DFT results

With r2SCAN+rVV10, we obtain for Ge2 Lu1 Rh1 (No. 71) a net magnetic moment of 0.0 μB/atom.

With r2SCAN meta-GGA, we obtain for perovskite YRuO3 a density of 6.91 g/cm³, an energy above competing phases of 76 meV/atom and a cohesive energy of 6.23 eV/atom.

With r2SCAN+U+rVV10, we obtain for CuGa2(SeO3)4 (P21/c) a shear modulus of 20 GPa and a Young's modulus of 49 GPa.

With r2SCAN+rVV10, we obtain for Ca1 F6 Sn1 (No. 225) a bulk modulus of 64 GPa.

Calculations on Ti2Ge3Si (Pmma) with r2SCAN meta-GGA yield a formation energy of -0.4 eV/atom.

Calculations on As2 Ge3 Te6 (No. 166) with HSE06 hybrid DFT yield a computed least direct gap of 0.54 eV.

Calculations on CuCrP2S6 (C2) with r2SCAN+rVV10 (remark: the magnetic order is undecided) yield a net magnetic moment of 0.0 μB/atom.

With RPBE, we obtain for Ge1 Mo1 Zr1(210) surface (No. 62) (remark: on (210), next to Mo and Zr) a barrier to splitting adsorbed N2 in RPBE of 0.88 eV and an energy of N2's fragments side by side in RPBE of -1.36 eV.

Calculations on Cd1 Mg2 Se2 Te1 (No. 36) with HSE06 hybrid DFT yield a computed least direct gap of 2.82 eV.

With RPBE, we obtain for CaF2-type CoSi2(111) surface an adsorption energy of whole NH3 in RPBE of -0.35 eV.

With HSE06 hybrid DFT, we obtain for Br3 Ca1 Rb1 (No. 62) a computed band gap of 5.7 eV.

With r2SCAN meta-GGA, we obtain for Mn1 N36 W18 Zn17 (No. 164) a bulk modulus of 289 GPa.

With r2SCAN+rVV10, we obtain for double perovskite Ca2AlNbO6(001) surface (remark: from the mean of two faces 1.8 eV apart; about 2.0 eV more on a face of like energy) a semilocal electron affinity of 1.75 eV and a semilocal ionisation energy of 5.79 eV.

With r2SCAN meta-GGA, we obtain for Ca3 Ge4 (No. 176) an energy of the cheapest swap of two unlike atoms of 2.18 eV.

Calculations on O5 P1 V1 (No. 85) with HSE06 hybrid DFT yield a computed least direct gap of 3.72 eV.

With r2SCAN meta-GGA, we obtain for Pd2 Sb3 Sr3 (No. 63) a density of 6.42 g/cm³, an energy above competing phases of 25 meV/atom, a cohesive energy of 3.68 eV/atom and a states at Fermi level of 0.29 per eV per atom.

With r2SCAN+rVV10, we obtain for Ag2 Al1 F7 Zn1 (No. 74) an electrons' distance to the next band at their edge of 3.71 eV, a holes' least distance to the next band, among the states near their edge of 0.00 eV, a hole mass in the lightest direction of 13.42 mₑ, a distance from the holes' edge to the other spin's of 0.00 eV and a holes' distance to the next band at their edge of 0.08 eV.

Calculations on Mn2 Se6 Zr1 (No. 164) with r2SCAN+rVV10 yield a shear modulus of 23 GPa and a Young's modulus of 56 GPa.

Calculations on Sc2Ni3IrSi4 (P4mm) with r2SCAN meta-GGA yield a bulk modulus of 165 GPa.

With r2SCAN+rVV10, we obtain for Al1 N2 Y3 (No. 194) a net magnetic moment of 0.0 μB/atom.

With RPBE, we obtain for Ga2 Rh3 Sc1 (No. 65) (remark: −1.59 eV on another face) an adsorption energy of CO by RPBE of -1.30 eV.

Calculations on Ga2 Ge1 N4 Zn1 (No. 31) with DD-RSH-CAM yield a computed band gap by DD-RSH-CAM of 3.91 eV. In the lab, Ga2 Ge1 N4 Zn1 (alloy, P63mc) shows a band gap of 3.02 eV.

With HSE06 hybrid DFT, we obtain for Al1 Gd7 Ni8 O16 (No. 2) (remark: the magnetic order is undecided) a net magnetic moment of 1.3 μB/atom.

With r2SCAN meta-GGA, we obtain for Al1 Ga1 Mg1(118) surface (No. 141) a work function of 3.8 eV.

With r2SCAN+rVV10, we obtain for As2 Hg1 Sn1 (No. 115) a share of the equilibrium shape on {001} of 41.9 %.

With r2SCAN meta-GGA, we obtain for Mn2Ga3 (P4/m) (face: (0 0 1)) a mean surface energy of the equilibrium shape of 0.91 J/m², a flatness of the equilibrium shape of 1, an elongation of the equilibrium shape of 1.03, a sphericity of the equilibrium shape of 0.88, a formation energy of a 5 nm particle of -0.064 eV per atom and a share of the equilibrium shape on {001} of 0.0 %.

With r2SCAN meta-GGA, we obtain for interstitial B in gamma-Nb4N3 (I4/mmm) a volume that one added B atom takes up of 5.2 Å³ and a change of the cell's net moment with one B atom added of 0.00 μB.

Calculations on Ge1 La2 Mg2 O7 (No. 113) with r2SCAN meta-GGA yield a bulk modulus of 111 GPa.

With r2SCAN meta-GGA, we obtain for Al1 C2 Ta2 Zr1(10-10) surface (No. 194) an adsorption energy of F by r2SCAN of -1.887 eV.

With HSE06 hybrid DFT, we obtain for O5 Si1 W1 (No. 62) a computed least direct gap of 3.31 eV and a computed band gap with spin-orbit coupling of 3.23 eV.

With HSE06 hybrid DFT, we obtain for Ba2 O5 U1 (No. 15) a computed least direct gap of 4.09 eV.

With r2SCAN meta-GGA, we obtain for UPt2Ga (Pnma) a formation energy of -0.9 eV/atom.